First-principles data

RhSnPb in Pba2, 2 + 2 superlattice by MACE-MPA-0 (machine-learned potential) → formation enthalpy -0.23 eV per atom
ZrNbC in P-3m1, 4 + 4 superlattice by SCAN+rVV10 → formation enthalpy -0.63 eV per atom
orthorhombic InSe in Pnnm by SevenNet-l3i5 (machine-learned potential) → formation enthalpy -0.48 eV per atom; vs experiment: InSe (phase not stated): formation enthalpy -28 kcal/mol (298 K)
monoclinic ZrSnS2TeSe in Pc, (2,2) superlattice by rVV10 (remark: doubtful: it includes the strain energy of another functional's geometry) → formation enthalpy -0.78 eV per atom
Ba2Ir3Pt in R-3m by SOGGA → formation enthalpy -0.20 eV per atom
Mg2Zn2S2SeTe in Pm, 2 + 2 superlattice by PET-OMat-S (machine-learned potential) → formation enthalpy -0.93 eV per atom
orthorhombic La2Y2GePTe2 in Cmmm, (3,3) superlattice by HSE → formation enthalpy -1.52 eV per atom
rhombohedral TaWS4 in R3m, (2,2) superlattice by rVV10 → formation enthalpy -1.01 eV per atom
monoclinic IrRhSi2 in P21/m, (1,1) superlattice by PET-OMat-S (machine-learned potential) → formation enthalpy -0.76 eV per atom
orthorhombic ordered CsBa0.5Sr0.5Sb in Pmma, (2,2) superlattice by mBEEF (remark: doubtful: it includes the strain energy of another functional's geometry) → formation enthalpy -0.91 eV per atom
orthorhombic YLuGe2 in Pmma, (1,1) superlattice by N12 → formation enthalpy -0.92 eV per atom
cubic Ti3Pt in Pm-3n by optB86b-vdW (remark: doubtful: it includes the strain energy of another functional's geometry) → formation enthalpy -0.67 eV per atom
tetragonal ordered Sr0.5Ca0.5Pt2Sb2 in P4mm, (1,1) superlattice by PET-MAD-S 1.6 (machine-learned potential) → formation enthalpy -0.81 eV per atom
orthorhombic HfGe in Pnma by GGA-PBEsol → formation enthalpy -0.73 eV per atom
tetragonal SrCdBiH in P4/nmm by rev-vdW-DF2 (remark: doubtful: it includes the strain energy of another functional's geometry) → formation enthalpy -0.49 eV per atom
A15 Nb3Sn by SevenNet-l3i5 (machine-learned potential) → formation enthalpy -0.17 eV per atom; vs experiment: NbSn0.3333 (alloy, Pm-3n): formation enthalpy -21.59 kJ/mol, or -0.1678 eV/atom (298 K, Knudsen effusion mass spectrometry at high temperature)